| formula | symmetry | case | method | calculated band gap [eV] | observed |
|---|---|---|---|---|---|
| RaCaPd₂O₆ | P3m1, No. 156 | - | r2SCAN meta-GGA | 1.72 | - |
| Sc₃HfZr₂Ni₆ | C2/m, No. 12 | +1% (001) biaxial strain | HSE06 hybrid DFT | 0.00 | - |
| ScTaP₂ | I4₁/amd, No. 141 | - | HSE06 hybrid DFT | 0.00 | - |
| Rh₄CuAl₅ | P4/mmm, No. 123 | - | HSE06 hybrid DFT | 0.00 | - |
| CsYIn₂Br₃Cl₃ | P1, No. 1 | - | DFT (PBEsol) | 2.90 | - |
| MgZnGeS₄ | I4̄, No. 82 | uniaxial [110] strain of +1.2% | HSE06 hybrid DFT | 3.49 | - |
| ordered Mg₀.₇₅Hg₀.₂₅S | P4̄3m, No. 215 | +3% (110) biaxial strain | PBEsol+D4 | 1.65 | - |
| Ca₂CdO₃ | Immm, No. 71 | - | TASK | 1.93 | - |
| YKSe2 | P-3m1 | - | HSE06 hybrid DFT | 2.86 | - |
| Ag₂Na₃H₅ | C2/m, No. 12 | - | DFT (PBEsol) | 1.02 | - |
| HfPtNiCu | F4̄3m, No. 216 | - | HSE06 hybrid DFT | 0.00 | - |
| YFI₂ | P6₃/mmc, No. 194 | +3% (112̄0) biaxial strain | HSE06+D3 | 3.59 | - |
| Ba2SrIn2O6 | C2/m | - | r2SCANh | 2.91 | - |
| V₃WAl₂C₂ | P3m1, No. 156 | - | HSE06 hybrid DFT | 0.00 | - |
| TiPt₅P | P4/mmm, No. 123 | - | HSE06 hybrid DFT | 0.00 | - |
| ordered Hf₀.₅Zr₀.₅SiO₄ | I4̄, No. 82 | -2.4% (001) biaxial strain | HSE06 hybrid DFT | 6.26 | - |
| SrS₂ | C2/c, No. 15 | cell parameters taken from CaS₂ | mBJ | 2.15 | SrS2 (C2/c): band gap 2.47 eV (nanostructure, diffuse reflectance) |
| Rh4GaAl3 | P4/mmm | - | MS1 | 0.00 | - |
| YLaAgCu | F4̄3m, No. 216 | - | HSEsol | 0.00 | - |
| Al₂Si₂S₃O₃ | P1, No. 1 | - | HISS | 4.01 | - |
| LaPtSbO₆ | P312, No. 149 | (0001) biaxial strain, ε_∥ = +1.6%, ε_⊥ = 0 | HSE06 hybrid DFT | 4.00 | - |
| TiVN | P4/nmm, No. 129 | - | r2SCAN meta-GGA | 0.00 | - |
| In₆ZnGeN₈ | P4̄2m, No. 111 | cell parameters taken from Sc₆ZnGeN₈ | Hartree-Fock | 7.78 | - |
| RbAu₃Si | R3m, No. 160 | - | HISS | 0.27 | - |